Simulation summary

OFR2 predicts that Ti2CrH2 (I4/mmm) has an average volume per atom of 9.7 Å^3/atom. When Y2AlSi2 (Immm) is measured, the volume is 20.17 Å³/atom (diffraction). PET-MAD-S 1.6 (machine-learned potential) predicts that Y2AlSi2 (Immm) has an average volume per atom of 20.3 Å^3/atom. SevenNet-l3i5 (machine-learned potential) gives MoRuNi2 (C2/m) an average volume per atom of 12.8 Å^3/atom. PET-MAD-S 1.6 (machine-learned potential) predicts that InAl3PAs3 (P3m1) has an average volume per atom of 23.6 Å^3/atom. HSE predicts that TiAl3-type Pd3In (I4/mmm) has an average volume per atom of 16.0 Å^3/atom. MEAM (force field) gives CrMn2Ni (Fm-3m) ((001)-plane biaxial strain: +2.4%) an average volume per atom of 12.1 Å^3/atom. LDA gives WTi5C3N3 (P4mm) an average volume per atom of 9.5 Å^3/atom. r²SCAN+rVV10 predicts that Cd4Zn2Se5Te (P3m1) (at 0.5 GPa) has an average volume per atom of 27.1 Å^3/atom.